| Compound | Symmetry | Case | Functional | Remark | Calculated VBM–CBM gap [eV] | lab value |
|---|---|---|---|---|---|---|
| SnHfSi₂O₈ | C2/m | - | DFT-HSE06 | - | 4.76 | - |
| Re₃SnGe₂ | P6/mmm | - | DFT-HSE06 | - | 0.00 | - |
| In3Al2P5 | I-4m2 | -1% biaxial strain in the (001) plane | DFT-PBEsol | - | 1.22 | In3Al2P5 (alloy, P63mc): band gap 2.23 eV (nanostructure, 300 K, photoluminescence) |
| Hg6S2Te3Se | P1 | - | DFT (LDA) | - | 0.00 | - |
| MgZn₄Se₄Te | Cm | - | r2SCANh+SOC | - | 2.23 | - |
| ordered Mg₀.₇₅Zn₀.₂₅Te | P-43m | +3% isotropic strain within the (111) plane | DFT-HSE06 | - | 2.42 | - |
| antiperovskite Mn₃PtN | - | - | DFT-HSE06 | not the ground state | 0.00 | - |
| CsKGaCl₅ | Imm2 | - | r2SCAN+D3(BJ)-ATM | - | 4.02 | - |
| D019 Fe₃Sn | - | applied [11-20]–[0001] shear of +5.4% | HISS | - | 0.00 | - |
| aluminum nitride | F-43m | under 8 GPa | DFT (LDA) | - | 3.26 | AlN (zincblende, F-43m) at ambient pressure: band gap 5.34 eV |
| tin dioxide | C2/m | - | RS-DDH | - | 3.74 | SnO2 (P42/mnm): band gap 3.6 eV (bulk) |
| InSnSb | F-43m | - | DFT-HSE06 | - | 0.00 | - |
| CdZn₃Te₂Se₂ | Amm2 | - | vdW-DF3-opt1 | - | 0.49 | - |
| Ac₄Se₃STe₂ | Cm | [010] axis strained uniaxially by -0.5% | DFT-HSE06 | - | 2.67 | - |
| BaCu₂GeS₃Se | P1 | +2% isotropic strain within the (100) plane | r2SCAN0 | - | 2.94 | - |
| V₄GaGe | P4/mmm | +2% biaxial (001) strain at constant perpendicular cell length | DFT-HSE06 | - | 0.00 | - |